compound & space group & case & theory & remark & result & observed \\
\hline
Ba2O9PbZr3 & P4/mmm, no. 123 & at p = 10 GPa & PBEsol & doubtful & hole mass (harmonic mean over directions) 1.551 m_e & - \\
NaSbTe2 & P3m1, no. 156 & - & HSE06@PBE & - & computed smallest direct gap 0.678 eV & NaSbTe2 (alloy, Fm-3m): band gap 0.47 eV \\
Fe6ScSn6 & P6/mmm, no. 191 & - & PBE & - & formation energy -0.10 eV/atom & - \\
half-Heusler AuMgSn & - & uniaxial [110] strain of +1.2% & PET-OMAD-S (machine-learned potential) & - & volume 22.1 Å³/atom & unstrained AuMgSn (F-43m): volume 21.95 Å³/atom (diffraction) \\
hexagonal chromium disilicide & - & uniaxial [0001] strain of +1.2% & PBE & - & volume 12.0 Å³/atom & unstrained CrSi2 (P6422): volume 12.02 Å³/atom (diffraction) \\
Mo2Ta2W & Fmmm, no. 69 & +3% biaxial strain parallel to (001) & PET-OMat-S (machine-learned potential) & - & energy relative to the unstrained cell 28.62 meV/atom; mean in-plane stress, positive in tension 8.853 GPa & - \\
MgGe2HfO5 & P3m1 & - & rVV10 & - & electron effective mass 0.65 m_e & - \\
HfN3NbTi & I4mm, no. 107 & - & SevenNet-l3i5 (machine-learned potential) & - & volume 10.9 Å³/atom & - \\
GeLa2O7Si & Cm, no. 8 & same cell size and shape as In2GeSiO7 & optB88-vdW & - & electron effective mass 0.70 m_e & - \\
ordered CdS0.5Se0.5 & P3m1, no. 156 & at p = 1.5 GPa & GW (G₀W₀@PBEsol) & - & computed smallest direct gap 1.449 eV & - \\
AsBiLi2O8Pt4 & P4mm, no. 99 & - & SevenNet-0 (machine-learned potential) & without LO-TO splitting & highest zone-center phonon 577 cm-1 & - \\
CaCu2S2 & I4/mmm, no. 139 & - & PET-OMat-S (machine-learned potential) & - & volume 16.9 Å³/atom & - \\